Simulation summary

| crystal | space group | functional | mean atomic volume [Å³/atom] | experiment |
|---|---|---|---|---|
| wurtzite-derived Zn3MoN4 | - | r2SCAN | 12 | volume = 12.33 Å³/atom (295 K, diffraction) |
| ScMnFeAl | F-43m | r2SCAN | 15 | - |
| Lu3BiMo2O12 | P2/c, no. 13 | r2SCAN+U | 12 | - |
| InBr3 | P-3, no. 147 | r2SCAN | 31 | InBr3 (C2/m): volume = 30.33 Å³/atom (diffraction) |
| MnCo7 | Fm-3m | r2SCAN | 11 | - |
| NaSc2ZrO2N2 | R-3m | r2SCAN+rVV10 | 12 | - |
| CoAl(BO3)2 | R-3, no. 148 | HSEsol | 8 | - |
| Hg3Te2I2 | I213 | r2SCAN+rVV10 | 36 | Hg3Te2I2 (C2/c): volume = 34.77 Å³/atom (diffraction) |
| Ba3Al6Ge2O16 | P1, no. 1 | r2SCAN | 16 | - |
| CoTi4N3 | P63/mmc, no. 194 | r2SCAN | 11 | - |
| MgBe2P2 | P-3m1 | r2SCAN | 14 | - |
| Sc3WMo2C6 | Cm | r2SCAN | 11 | - |
| ordered Mg0.5Hg0.5Te | R3m, no. 160 | r2SCAN+rVV10 | 34 | - |
| BiHfTi2O8 | P-42m, no. 111 | r2SCAN | 13 | - |
| SiC | Pbam, no. 55 | HSEsol | 10 | SiC (R3m): volume = 10.35 Å³/atom (diffraction) |
| YReBeB3 | Pbam, no. 55 | r2SCAN | 11 | - |
| sulvanite-type Cu3TaTe4 | - | r2SCAN | 26 | - |
| AlSi2ON3 | P21/m, no. 11 | PBEsol | 11 | - |
| La2InN3 | C2/c, no. 15 | r2SCANh | 17 | - |
| Ca5Ga2Sb6 | Pbam, no. 55 | r2SCAN | 29 | - |
| Li2CaYPd2PbBi | P-4m2, no. 115 | r2SCAN+rVV10 | 20 | - |
| TiRe4N3 | P-6m2, no. 187 | r2SCAN | 11 | - |
| RbTaO3 | R-3, no. 148 | HSE06 | 16 | RbTaO3 (C2/m): volume = 16.53 Å³/atom (diffraction) |
| Al3Ge | Pmma | r2SCAN | 18 | - |
| C14 MoBe2 | P63/mmc, no. 194 | PBEsol | 10 | - |
| Mn2CuBi2 | P-6m2 | r2SCAN | 21 | - |
| BaZnOS | P63mc | r2SCAN | 21 | BaZnOS (Cmcm): volume = 19.47 Å³/atom (240 K, diffraction) |
| ordered In0.5Al0.5Te | R3m, no. 160 | r2SCAN+rVV10 | 33 | - |
| Sc5As4S | Immm, no. 71 | r2SCAN | 20 | - |
| (HXe)(BO) | R3m, no. 160 | r2SCAN+rVV10 | 24 | - |
| Mg6Sn2Sb | P-3m1, no. 164 | r2SCAN | 26 | - |
| rhombohedral Al4C3 | - | HSE06 | 11 | volume = 11.42 Å³/atom (diffraction) |